Computed values

| formula | space group | theory | result | expt. |
|---|---|---|---|---|
| barium zinc oxide (Ba₂ZnO₃) | C2/c, No. 15 | r2SCAN meta-GGA | volume 17.4 Å³ per atom | volume = 17.36 Å³/atom (diffraction) |
| Sr₃(BO₃)₂ | R3̄c, No. 167 | r2SCAN meta-GGA | hole self-trapping energy 0.75 eV; depth of the self-trapped hole's level 2.13 eV | - |
| LaAcCoAlO₆ | F4̄3m, No. 216 | r2SCAN meta-GGA | density 8.14 g/cm³; energy above competing phases 8 meV/atom; cohesive energy 6.35 eV/atom | - |
| LaAcN2 | Pna21 | HSE06 hybrid DFT | calculated band gap 1.45 eV | - |
| barium zirconium titanium oxide (Ba₂Zr₂TiO₈) | Cm, No. 8 | HSE06 hybrid DFT | calculated band gap 4.17 eV | - |
| RaPb₂TeSe₂ | Cmcm, No. 63 | r²SCAN+rVV10 | net magnetic moment 0.00 μB per atom | - |
| Ca3Y4F18 | I-43m | r2SCAN meta-GGA | net magnetic moment 0.00 μB per atom | - |
| MnMoO4 | C2/m | r²SCAN+U | formation energy -2.04 eV per atom | formation enthalpy = -290.7 kcal/mol (298 K) |
| Fe₅Sn₃ intermetallic | P6₃/mcm, No. 193 | r2SCAN meta-GGA | density 7.92 g/cm³; energy above competing phases 294 meV/atom; cohesive energy 3.83 eV/atom; states at Fermi level 0.49 per eV per atom | - |
| LiNiCuZnSb₂ | I2₁2₁2₁, No. 24 | r²SCAN+rVV10 | density 6.85 g/cm³; energy above competing phases 127 meV/atom; cohesive energy 3.17 eV/atom; states at Fermi level 0.37 per eV per atom | - |
| magnesium zinc ruthenium fluoride (Mg₁₀Zn₅RuF₃₂) | Pmmm, No. 47 | r2SCAN meta-GGA | volume 11.2 Å³ per atom | - |
| strontium manganese titanium oxide (Sr₂MnTiO₆) | P4/mmm, No. 123 | r2SCAN meta-GGA | formation energy -3.04 eV per atom | - |